Simulation summary

Calculations on Ti8CN3 in No. 115 with r2SCAN yield a density of states within about 0.4 eV of the Fermi level of 0.484 states/eV per atom.
Calculations on a neutral Sn interstitial in BaVSnF6 in P1 (27-atom cell, from the pure elements) with vdW-DF2 (remark: doubtful: it includes the strain energy of another functional's geometry) yield a formation energy of 4.22 eV.
Calculations on a Hf substitutional on Sc (Hf(Sc)) in ScGaAl in No. 187 (1 in 12) with LDA (remark: doubtful: it includes the strain energy of another functional's geometry) yield a substitution energy of 0.57 eV.
Calculations on BeZn2CdSeTe3 in No. 8 with PBEsol yield a volume of 26.3 Å³ per atom.
Calculations on the (100) facet of Sr2Pd4As3 in No. 119 (6.4 Å film) with LDA (remark: doubtful: it includes the strain energy of another functional's geometry) yield a surface energy of 1.31 J/m².
With HSE06, we obtain for a Ca substitutional on K (Ca(K)) (site 2 of 2) in K2Cu2GeS4 in No. 13 (1 in 8) (remark: doubtful: it includes the strain energy of another functional's geometry) a substitution energy of 0.46 eV.
With PBEsol, we obtain for the (10-10) facet of La2YO3 in No. 164 (12.1 Å film) a work function of 3.02 eV.
Calculations on a neutral Ni vacancy in Ni2Sn3 in P63/mmc (30-atom cell, Sn-rich) with PBEsol yield a formation energy of 0.40 eV.
With HSE06, we obtain for a Zr substitutional on Ca (Zr(Ca)) in BaCaZnIn in No. 216 (1 in 8) (remark: doubtful) a density of states within about 0.4 eV of the Fermi level of 0.554 states/eV per atom.
With r2SCAN, we obtain for Ta4Nb4Mo in No. 139 a formation energy of -0.05 eV per atom.
With EV93, we obtain for the (010) facet of B4PAs2Sb in No. 8 (5.1 Å film) a calculated band gap of 0.00 eV.
Calculations on Cr substituting for V (next to 4 C and 2 N) in Ti4V2C3N3 in P4mm (1 in 8) with PBEsol (remark: doubtful: the cells may differ in a second way, such as a distortion that only some of them made, so their differences needn't come from the stated change) yield a density of states within about 0.4 eV of the Fermi level of 0.411 states/eV per atom.
With r2SCAN, we obtain for the (10-10) facet of Hf3C2N in No. 164 (11.2 Å film) a density of states within about 0.2 eV of the Fermi level of 0.299 states/eV per atom.
With r2SCAN, we obtain for an Y substitutional on La (Y(La)) in CaLaPd5P2 in No. 123 (1 in 4) a lattice constant a of 4.207 Å, a lattice constant c of 8.730 Å, a mean distance from the doped site to its 16 nearest neighbours of 3.137 Å and a change in volume per atom of -0.912 %.
With r2SCAN, we obtain for the (100) facet of MnP-type RhAs (5.6 Å film) a density of states within about 0.2 eV of the Fermi level of 0.794 states/eV per atom.
With LDA, we obtain for a Sb substitutional on Ta (Sb(Ta)) (site 1 of 2) in Ta2WMoS8 in No. 156 (1 in 6) (remark: doubtful: it includes the strain energy of another functional's geometry) a substitution energy of 5.19 eV.
With r2SCAN, we obtain for BaCrP2O7 in No. 2 a largest spin moment on one atom of 3.303 μB.
In experiments on bulk YbB12 (face-centered cubic, Fm-3m), the band gap is 0.02 eV (single crystal, Arrhenius fit of Hall resistivity). Calculations on the (001) surface of YbB12 in Fm-3m (3.7 Å film) with HSE06 (remark: 4f levels left out) yield a calculated band gap of 0.00 eV.
With PET-OMAD-S (machine-learned potential), we obtain for Pt substituting for Ir (site 2 of 3) in La2Ir4NiGe3 in P-4m2 (1 in 12) a substitution energy of -0.30 eV.
With optB88-vdW, we obtain for the (010) surface of Nb3WMo2 in Cm (8.0 Å film) a calculated band gap of 0.00 eV.
With r2SCAN, we obtain for Ti4CoGe3 in No. 140 a density of states within about 0.4 eV of the Fermi level of 0.904 states/eV per atom.
With mBEEF, we obtain for a Cd substitutional on In (Cd(In)) in In2SnTe in No. 122 (1 in 16) (remark: doubtful: it includes the strain energy of another functional's geometry) a substitution energy of 0.45 eV.
Calculations on a F substitutional on C (F(C)) in Ti3TaC in No. 12 (1 in 6) with SOGGA11 (remark: doubtful: it includes the strain energy of another functional's geometry) yield a substitution energy of -0.29 eV.
Calculations on Pd6Ag2B in Fm-3m with HSE06 (remark: doubtful) yield a density of states within about 0.4 eV of the Fermi level of 0.251 states/eV per atom.